DFT results

At the DFT-HSE06 level, LaO3Sb [Pnma] shows a volume of 16.7 Å³ per atom.
In experiments on Cl3CuK (P21/c), the volume is 24.06 Å³/atom (diffraction). At the r2SCAN+U level, Cl3CuK [Pnma] shows a volume of 24.1 Å³ per atom.